In the lab, SnS (Pnma) shows an electron affinity of 3.65 eV (single crystal, 300 K, XPS and IPES). According to HSE06@PBE, the (010) surface of SnS [Pnma] (8.0 Å film) has an electron affinity of 3.82 eV.

At the WC level, a (100) slab of melilite-type La2Si3N4O3 (7.8 Å film) shows an electron affinity of 2.16 eV.

At the PBEsol level, the (11-20) surface of ScAlO3 [R3m] (9.6 Å film) shows an electron affinity of 2.37 eV.

According to HSE06@PBE, a (100) slab of ordered Ge0.5Si0.5O2 [P-421m] (8.7 Å film) has an electron affinity of 5.16 eV.

At the HSE06@PBE level, a (110) film of MgSiN2 (about 10 Å thick (on the ordered crystal's own axes), with Hg for the outermost Mg) shows an electron affinity of 3.09 eV.

At the PBE level, a (0001) slab of phenacite-type Ge3N4 (7.8 Å film) shows an electron affinity of 5.23 eV.

At the PBEsol level, a (11-20) slab of ferroelectric TaLiO3 (7.7 Å film) shows an electron affinity of 3.94 eV.

According to PBEsol, a (0001) slab of Mg3P2 [P-3m1] (13.0 Å film) has an electron affinity of 2.20 eV.

When the (10-10) surface of GaN (P63mc) is measured, the electron affinity is 4.06 eV ((10-10) face, scanning tunnelling spectroscopy in vacuum). At the r²SCAN level, a (10-10) slab of GaN (5.5 Å film) shows an electron affinity of 3.61 eV.

According to PBEsol, a (100) slab of Al2InSbAs2 [Imm2] (6.3 Å film) has an electron affinity of 4.93 eV.

At the HSE06@PBE level, a (11-20) slab of ordered Ga0.6Al0.4Sb (about 9 Å thick ({110} on the underlying cubic axes), with Bi for the outermost Sb) shows an electron affinity of 3.47 eV.

In experiments on InCuS2 (chalcopyrite, I-42d), the electron affinity is 4.04 eV. According to PBEsol, a (110) slab of roquesite (InCuS2) (7.9 Å film) has an electron affinity of 4.35 eV.

According to vdW-DF-C09, a (100) slab of Fe2BaP2O8 [P-1] (12.1 Å film) has an electron affinity of 4.55 eV.

According to revTPSS, a (010) slab of ordered Sn0.5Si0.5O2 [Cmmm] (16.1 Å film) has an electron affinity of 5.50 eV.

Experiment gives PbS (Fm-3m) an electron affinity of 4.6 eV (300 K). According to LAK, a (001) slab of galena (PbS) [Fm-3m] (8.8 Å film) has an electron affinity of 3.16 eV.

According to LDA, a (010) slab of AlIn2PSb2 [Cm] (4.4 Å film) has an electron affinity of 3.83 eV.

At the LDA level, a 2D sheet of YCl3 [C2/m] (2 layers) shows an electron affinity of 3.85 eV.

At the r²SCAN level, a (11-20) slab of ordered CuIn0.5Al0.5O2 [R-3m] (7.7 Å film) shows an electron affinity of 3.97 eV.

At the rSCAN level, the (11-20) surface of SiGe [R-3m] (3.9 Å film, hydrogen-capped) shows an electron affinity of 2.83 eV.

According to PBE+D3(BJ), a sheet of InGaSe2 [P63mc] (3 layers) (remark: doubtful) has an electron affinity of 4.35 eV.

At the PBE+D3(BJ) level, a (11-20) slab of Al2GaSb3 (about 9 Å thick ({110} on the underlying cubic axes), with Bi for the outermost Sb) shows an electron affinity of 3.57 eV.

According to PBEsol+D3(BJ), a (110) film of CdTe (about 9 Å thick, with Se for the outermost Te) has an electron affinity of 4.47 eV.

According to HSE06@PBE, a (0001) slab of Si3N4 (about 7 Å thick, with Sb for the outermost N) has an electron affinity of 3.35 eV.

According to HSE06@PBE, a 2D sheet of Zn2PI [R3m] (2 layers) (remark: doubtful) has an electron affinity of 3.05 eV.